Stillinger-Weber (force field) run on Cd5S3SeTe in No. 160 finished: shear modulus (Hill average) = 32.40 GPa, Young's modulus (Hill average) = 81.32 GPa, elastic constant C11 = 99.20 GPa, elastic constant C12 = 34.41 GPa, elastic constant C13 = 31.13 GPa, elastic constant C33 = 106.3 GPa
MACE-MPA-0 (machine-learned potential) run on InGa2AsSb2 in No. 156, -1.5% equibiaxial strain in (10-10) finished: lowest optical phonon at the zone centre (negative if imaginary) = 35.74 cm⁻¹
SevenNet-0 (machine-learned potential) run on MgLaScCd in No. 216, under uniaxial strain of +2% in the [100] direction (remark: without LO-TO splitting) finished: highest zone-center phonon frequency = 156 cm⁻¹
HSE06 run on PbTi2O5 in No. 59 finished: calculated smallest direct gap = 3.980 eV
PBEsol run on LaCN2Br in P21/m, on the lattice of LaCN2Cl (remark: without LO-TO splitting) finished: highest zone-center phonon frequency = 2054 cm⁻¹
HSE06 run on ZnAlSbTe in No. 160 finished: calculated band gap = 1.99 eV
HSE06+D3 run on C2SbO3 in C2/m finished: density = 3.916 g/cm³, mean distance to the nearest neighbour = 1.504 Å, lattice constant a = 10.41 Å, lattice constant b = 7.676 Å, lattice constant c = 4.115 Å, β of the conventional cell = 90.85 °
r2SCAN run on wurtzite indium monophosphide in No. 186, under uniaxial strain of +1% in the [1-100] direction finished: lattice constant a = 4.196 Å, lattice constant c = 6.832 Å, density = 4.681 g/cm³, mean distance to the nearest neighbour = 2.558 Å, shortest distance from P to its first shell of neighbours = 2.558 Å, longest distance from P to its first shell of neighbours = 2.564 Å [observed: InP (P63mc): a = 4.142, c = 6.801 Å (nanostructure, X-ray diffraction); unstrained InP (zincblende, F-43m): density = 4.8 g/cm³]
PBEsol run on RaMg2TeS2 in No. 71 (remark: doubtful) finished: hole mass (harmonic mean over directions) = 0.397 m_e
AM05 run on Li2CoSnS4 in No. 121 finished: net magnetic moment = 0.38 μB per atom
Stillinger-Weber (force field) run on HgZn4SeTe4 in No. 8 (remark: without LO-TO splitting) finished: highest zone-center phonon frequency = 304 cm⁻¹
OFR2 run on TiSiC2 in No. 156, under uniaxial strain of -3% in the [0001] direction finished: calculated band gap = 1.16 eV
PET-OMat-S (machine-learned potential) run on CsKLiBi in No. 160 finished: shear modulus (Hill average) = 4.65 GPa, Young's modulus (Hill average) = 11.37 GPa, elastic constant C11 = 22.94 GPa, elastic constant C12 = 4.98 GPa, elastic constant C13 = 2.95 GPa, elastic constant C33 = 6.19 GPa
PBEsol run on PoAlGaSe4 in No. 82 finished: elastic Debye temperature = 209.4 K
rev-vdW-DF2 run on distrontium copper trioxide (Sr2CuO3) in No. 71, under uniaxial strain of +2% in the [001] direction finished: volume = 14.7 Å³ per atom [observed: unstrained Sr2CuO3 (Immm): volume = 14.54 Å³/atom (diffraction)]
PET-OMat-S (machine-learned potential) run on wurtzite indium mononitride in No. 186 finished: volume = 16.1 Å³ per atom [observed: volume = 15.39 Å³/atom (diffraction)]
PBEsol run on ordered Ga0.25Al0.75Sb in No. 115 (remark: doubtful) finished: mean electron effective mass = 0.14 electron masses
r2SCAN run on PdAuSn4 in P4/mmm finished: lattice constant a = 4.648 Å, lattice constant c = 6.647 Å, density = 8.998 g/cm³, mean distance to the nearest neighbour = 2.835 Å
r²SCAN+rVV10 run on SnZnSe2 in No. 186 finished: mean electron effective mass = 0.29 electron masses
PBEsol run on Ta2AlC MAX phase in No. 194, -3% equibiaxial strain in (11-20) finished: lowest optical phonon at the zone centre (negative if imaginary) = 70.22 cm⁻¹
PBEsol run on molybdenum dinitride (MoN2) in No. 227 finished: volume = 25.4 Å³ per atom
PBEsol run on V2Rh3Ir3 in No. 187 (remark: without LO-TO splitting) finished: highest zone-center phonon frequency = 262 cm⁻¹
PBEsol run on Fe6Pt4NiPd in I4/mmm finished: bulk modulus = 224 GPa
PET-OMat-S (machine-learned potential) run on MnPbAl2 in No. 139, at the lattice parameters of MnGaAl2 (remark: without LO-TO splitting) finished: highest zone-center phonon frequency = 400 cm⁻¹